First-principles data

In experiments on NaNbO2 (P63/mmc), the volume is 11.01 Å³/atom (diffraction). Within r²SCAN+rVV10, NaNbO2 [P63/mmc] is found to have an atomic volume of 10.8 A^3/atom.

chalcopyrite CuBSe$_{2}$ (temperature: 300) was studied in r²SCAN, where its largest eigenvalue of κ$_{lat}$ (r2SCAN, phonon BTE, T = 300 K) equals 7.91 W/mK, its average LTC at 300 K excluding isotope scattering, from r2SCAN Boltzmann transport calculations equals 7.50 W/mK, its four-phonon scattering fraction for heat-carrying modes at 300 K from the Boltzmann transport equation with r2SCAN equals 6.7 %, its thermal-conductivity-weighted median phonon mean free path at 300 K from r2SCAN BTE calculations equals 101.9 nm, its aa component of the lattice thermal conductivity tensor at 300 K (BTE with r2SCAN force constants) equals 6.90 W/mK and its BTE-calculated b-direction phonon thermal conductivity κ$_{ph}$ at 300 K in r2SCAN equals 6.90 W/mK.